With MACE-MPA-0 (machine-learned potential), we obtain for MoWSi4C6 [No. 156] (remark: without LO-TO splitting) a highest optical phonon frequency at Γ of 736 cm⁻¹.

Calculations on HfTiInAl [P4mm] with DFT-PBEsol yield a C13 of 74.74 GPa, a C33 of 177.7 GPa, a C44 of 86.98 GPa, an unscreened plasma energy averaged over polarisation directions of 4.297 eV, an in-plane Drude plasma frequency of 4.965 eV and an intraband plasma energy for polarisation parallel to the c axis of 2.467 eV.

With DFT-r2SCAN, we obtain for MgCd3Zn2Se6 [P3m1] a directional harmonic mean hole mass ⟨1/mh*⟩⁻¹ of 0.394 mₑ.

Calculations on OsPSb [No. 31] with B1WC yield a calculated direct band gap of 1.778 eV.

Calculations on wolframite-type MoNiO4 (+1% biaxial strain in the (010) plane) with PBEsol+DMFT (remark: not the ground state) yield a largest local d moment surviving at long times in the paramagnet of 1.838 Bohr magnetons and a maximum short-time (τ = 0) d-shell moment of 1.888 Bohr magnetons.

With DFT-HSE06, we obtain for Ga2CuZr [No. 129] (remark: without LO-TO splitting) a highest optical phonon frequency at Γ of 251 cm⁻¹.

With DFT-PBEsol, we obtain for AuPdRuV [No. 47] a density of states within about 0.2 eV of the Fermi energy of 0.863 states/eV per atom, an average electron speed at the Fermi level of 2.757 10⁵ m/s, a spin polarization near EF of 51.12 %, a shear modulus (VRH average) of 112.1 GPa, an E_Hill of 290.5 GPa and a largest local magnetic moment (spin contribution) of 0.691 Bohr magnetons.

Calculations on Sn3IrLa [No. 107] with DFT-PBEsol yield a resistivity ρ at 300 K of 32.8 uOhm cm.

Calculations on RhFeBaP2 [No. 119] with DFT-r2SCAN yield a ΔEf of -0.92 eV per atom.

With DFT-PBEsol, we obtain for TaRb2CsTe4 [No. 121] a C44 of -2.59 GPa.

Calculations on Ga2CuLiSe4 [No. 121] with DFT-r2SCAN yield a directional harmonic mean hole mass ⟨1/mh*⟩⁻¹ of 0.465 mₑ.

Calculations on LiPdAu6 [I4/mmm] with WC yield a calculated VBM–CBM gap of 0.00 eV.

Calculations on AlGa2ZnCa [No. 119] (+1.5% biaxial strain in the (001) plane) with BLYP yield a density of states within about 0.2 eV of the Fermi energy of 0.263 states/eV per atom, an energy difference ΔE with respect to the unstrained lattice of 2.688 meV per atom and a mean in-plane stress (negative in compression) of 1.407 GPa.

With PET-OMat-S (machine-learned potential), we obtain for Au3YP [No. 99] an incompressibility of 85 GPa.

Calculations on Al2B4N5As [No. 146] with DFT-PBEsol yield a long-wavelength refractive index n∞ averaged over polarisation directions of 2.436.

Calculations on GaMn2Re [No. 225] with DFT-r2SCAN (remark: doubtful: the cells may be in different spin or electronic states, so their differences needn't come from the stated change) yield a mean atomic volume of 12.2 Å3/atom.

With DFT-PBEsol, we obtain for Ta2P2TeSe [No. 5] (remark: doubtful: it relaxed to a cell whose proportions differ from the given one's by over 8%) a density of states within about 0.4 eV of the Fermi energy of 0.448 states/eV per atom, a maximum zone-centre vibrational frequency of the computational cell of 356.2 cm⁻¹ and a ΔH_mix relative to TaPSe (Immm) and TaPTe (Immm) of 28.38 meV per atom.

Calculations on HgTe [F-43m] with DFT-r2SCAN yield an average κL at room temperature of 1.275 W/(m·K) and a direction-averaged lattice contribution to the thermal conductivity at room temperature with every element isotopically pure of 1.277 W/(m·K). Experiment gives HgTe (F-43m) a thermal conductivity of 2 W/(m K) (298 K, undoped).

Calculations on Ca3PIBr2 [No. 123] (on the lattice of Ca3AsIBr2) with DFT-PBEsol (remark: without LO-TO splitting) yield a highest optical phonon frequency at Γ of 222 cm⁻¹.

Calculations on 3R-AlCuO2 (-2% uniaxial strain along [0001]) with AM05 yield a mean atomic volume of 9.9 Å3/atom. Experimentally, unstrained AlCuO2 (R-3m) has a volume of 10.04 Å³/atom (diffraction).

With MACE-MPA-0 (machine-learned potential), we obtain for PtTiCaSrO6 [No. 82] a mean atomic volume of 12.2 Å3/atom.

With WC, we obtain for RuSi [No. 62] a density of states within about 0.2 eV of the Fermi energy of 0.679 states/eV per atom.

With DFT-PBEsol, we obtain for Al3NiRhRu [No. 99] (remark: without LO-TO splitting) a highest optical phonon frequency at Γ of 398 cm⁻¹.

With PET-OMat-S (machine-learned potential), we obtain for V2ZrCN2 [No. 44] a wavenumber of the lowest-lying optical phonon at the Brillouin zone centre (negative if imaginary) of 107.2 cm⁻¹.

With DFT-HSE06, we obtain for β-Sn [No. 141] (+1.5% uniaxial strain along [110]) a density of states within about 0.2 eV of the Fermi energy of 0.422 states/eV per atom and an average electron speed at the Fermi level of 14.18 10⁵ m/s.

With rev-vdW-DF2, we obtain for beta-GaS (+1.5% uniaxial strain along [0001]) (remark: without LO-TO splitting) a highest optical phonon frequency at Γ of 354 cm⁻¹. In the lab, unstrained GaS (β, P63/mmc) shows a highest zone-centre phonon of 360.7 cm⁻¹ (293 K, A1g, Raman-active modes, Raman scattering).

With DFT-PBEsol, we obtain for BiSnCu [No. 186] (at 2 GPa) (remark: without LO-TO splitting) a highest optical phonon frequency at Γ of 181 cm⁻¹.

With PET-MAD-S 1.6 (machine-learned potential), we obtain for Zn2BeO3 [No. 44] an average κL at room temperature of 24.25 W/(m·K) and a direction-averaged lattice contribution to the thermal conductivity at room temperature with every element isotopically pure of 26.66 W/(m·K).

With PET-OMAD-S (machine-learned potential), we obtain for GaTlCs2Cl6 [No. 225] a ΔEf of -1.51 eV per atom.

Calculations on Zr3MnO [Pm-3m] (-1% uniaxial strain along [110]) with DFT-HSE06 yield a total magnetic moment per atom of 0.64 μB per atom.

Calculations on Ti2HfS4Se2 [No. 164] with r²SCAN+D3(BJ) yield a D_calc of 4.884 g/cm^3, a mean nearest-neighbour (NN) spacing of 2.487 angstrom, a lattice parameter along the a axis of 3.532 angstrom, a unit-cell edge length c of 17.63 angstrom and an avg. NN distance at the Ti site (6 neighbors) of 2.496 angstrom.

Calculations on GeSb2S4 [R-3m] (-3% biaxial strain in the (0001) plane) with rVV10 yield a wavenumber of the lowest-lying optical phonon at the Brillouin zone centre (negative if imaginary) of 40.11 cm⁻¹.